Simulation summary

* Zr3Ga2 (P4/mbm), (100) surface: r2SCAN meta-GGA meta-GGA (r2SCAN) adsorption energy for *F -2.894 eV
* InPS4 (I-4): G0W0 with the Bethe-Salpeter equation (from r²SCAN) (remark: estimated for the indirect exciton, with the direct one at 3.80 eV) computed optical energy gap from BSE on top of G0W0 3.61 eV; vs experimental value: band gap = 3.44 eV
* BaLa7Mg5Nb3O24 (P1), (210) face: HSE06, as a correction to r²SCAN electron affinity χ calculated with HSE06 2.06 eV, HSE06-calculated ionization energy (IE) 6.90 eV
* HfSe (P-6m2): r²SCAN+rVV10 density 11.18 g/cm3, energy above the convex hull of competing phases -70 meV/atom, cohesive energy of the solid 6.07 eV per atom, DOS at EF 0.06 per eV per atom
* delta-AuSn (P63/mmc), (11-24) surface: r2SCAN meta-GGA vacuum work function 4.7 eV
* SrSc7Cr8Te8O48 (P-1): r²SCAN+U compression modulus 167 GPa
* WRu5 (P-62m), (11-21) surface: r2SCAN meta-GGA CO adsorption energy (r2SCAN) -2.51 eV
* ZnInAsSe (R3m): the study of doping limits (r²SCAN, against HSE06's band edges) depth of the n-type pinning level below the bottom of the conduction band -0.17 eV, lower of the two doping limits, each measured into the gap from its band edge -0.17 eV
* Hf4GaC2 (Cmcm): r²SCAN+rVV10 density 12.29 g/cm3, energy above the convex hull of competing phases 35 meV/atom, cohesive energy of the solid 7.31 eV per atom, DOS at EF 0.41 per eV per atom
* Lu2Mo4O15 (P21/c): r²SCAN+U density 5.00 g/cm3, energy above the convex hull of competing phases -1 meV/atom
* Bi12In3CrO28 (P1), (11-1) face: r2SCAN meta-GGA (remark: may be polar) γ_surf 0.6 J m⁻²
* Mn3Fe3Cu2 (Pmmm): r2SCAN meta-GGA enthalpy of formation 0.1 eV per atom